Simulation summary

Ca3Pb (Pm-3m), +1.6% uniaxial strain along [001] | r²SCAN (remark: doubtful: differences from other cells or methods may come from unequal k-meshes, smearings or other settings) | volume: 32.3 Å^3/atom
Ba2TiRuO6 (No. 225), initial symmetry I4/m | SevenNet-l3i5 (machine-learned potential) | volume: 13.2 Å^3/atom
Fe9PtSn2 (No. 65), +1.2% uniaxial deformation along [100] | PBEsol | computed band gap: 0.00 eV
ordered Hf0.4Zr0.6O2 (No. 166), under 8 GPa | LAK | computed band gap: 4.13 eV
elemental silicon-III | PET-OMat-S (machine-learned potential) | volume: 18.4 Å^3/atom; vs measured: volume 18.26 Å³/atom (diffraction)
B2 ZrRh | PBE (remark: doubtful) | DOS near EF (about ±0.2 eV): 1.071 states/eV per atom | mean Fermi speed: 4.706 10⁵ m/s
TiV2MoN4 (No. 164), P-3m1 ordering, 9% unlike pairs | SevenNet-l3i5 (machine-learned potential) | G_Hill: 68.83 GPa | polycrystalline Young's modulus (Hill): 188.6 GPa | highest Gamma-point phonon wavenumber of the calculated cell: 641.0 cm^-1 | ΔE relative to the P3m1 ordered structure (9% unlike pairs): 2.876 meV/atom | isotropic Poisson ratio (VRH): 0.370 | isotropic aggregate VP: 7.126 km s⁻¹
B1 carborundum, (001) biaxial strain, ε = +3% | PBE | volume: 8.6 Å^3/atom; vs measured: unstrained SiC (R3m): volume 10.33 Å³/atom (diffraction)